{"formula": "BaSrZrSnO6", "sg": "Pmmm", "xc": "DFT-LDA", "calculated band gap [eV]": 3.74}
{"formula": "VPt3", "sg": "Pm-3m", "case": "-1.5% biaxial strain in the (111) plane, other dimensions held", "xc": "GGA-PBE", "remark": "doubtful", "mean Fermi velocity [10⁵ m/s]": 2.625}
{"formula": "MgO", "case": "two-dimensional structure", "xc": "DFT-LDA", "electron affinity [eV]": 2.24}
{"formula": "ZnAl2O4 spinel", "sg": "Fd-3m", "case": "+3% biaxial strain in the (001) plane, other dimensions held", "xc": "GGA-PBE", "electron effective mass [electron masses]": 0.31}
{"formula": "GeSi5N8", "sg": "I-4", "xc": "rev-vdW-DF2", "remark": "doubtful", "hole mass (harmonic mean over directions) [m_e]": 1.330}
{"formula": "ordered Mg0.5Hg0.5I2", "sg": "P-4m2", "xc": "PBE+D3(BJ)", "density [g/cm³]": 5.075, "mean distance to the nearest neighbour [Å]": 2.793, "lattice constant c [Å]": 12.61, "mean distance from the I site to its 2 nearest neighbours [Å]": 2.793}
{"formula": "zinc-blende SiGe", "sg": "F-43m", "case": "+0.8% biaxial strain in the (110) plane", "xc": "GFN1-xTB (tight binding)", "remark": "without LO-TO splitting", "highest zone-center phonon [cm⁻¹]": 329, "expt.": "Si0.5Ge0.5 (diamond-type random alloy, Fd-3m): highest zone-centre phonon = 490 cm⁻¹ (film, 300 K, Raman scattering)"}
{"formula": "SiSn", "sg": "P-3m1", "xc": "GGA-PBEsol", "volume [Å³ per atom]": 26.5}
{"formula": "RbGeBr2I", "sg": "P4/mmm", "case": "at 4 GPa", "xc": "GGA-PBE", "lattice constant a [Å]": 5.320, "lattice constant c [Å]": 5.662, "density [g/cm³]": 4.609, "mean distance to the nearest neighbour [Å]": 2.915, "shortest distance from Br to its first shell of neighbours [Å]": 2.660, "longest distance from Br to its first shell of neighbours [Å]": 2.660}
{"formula": "YBiAl2O6", "sg": "R32", "xc": "GGA-PBEsol", "remark": "doubtful: it includes the strain energy of another functional's geometry", "formation energy [eV per atom]": -2.84}
{"formula": "CoAgCu2", "sg": "P4/mmm", "case": "at 7.5 GPa", "xc": "PET-OMat-S (machine-learned potential)", "volume [Å³ per atom]": 12.5}
{"formula": "rhombohedral Al4C3", "case": "+3% biaxial strain in the (0001) plane, other dimensions held", "xc": "HSE", "calculated smallest direct gap [eV]": 2.831}
{"formula": "HfTi4Se10", "sg": "P-3m1", "case": "+1.5% uniaxial strain along [1-100]", "xc": "SCAN", "density of states within about 0.4 eV of the Fermi level [states/eV per atom]": 0.218}
{"formula": "zinc-blende GaAs", "sg": "F-43m", "case": "-4.5% uniaxial strain along [111]", "xc": "PBE+D3(BJ)", "remark": "without LO-TO splitting", "highest zone-center phonon [cm⁻¹]": 283, "expt.": "unstrained GaAs (F-43m): highest zone-centre phonon = 268.2 cm⁻¹ (far-infrared ellipsometry)"}
{"formula": "ordered TiGa0.5Al0.5", "sg": "P4/mmm", "case": "+2.25% biaxial strain in the (001) plane", "xc": "DFT-LDA", "remark": "without LO-TO splitting", "highest zone-center phonon [cm⁻¹]": 312}
{"formula": "SnSi2", "sg": "Imma", "xc": "GGA-PBEsol", "volume [Å³ per atom]": 24.0}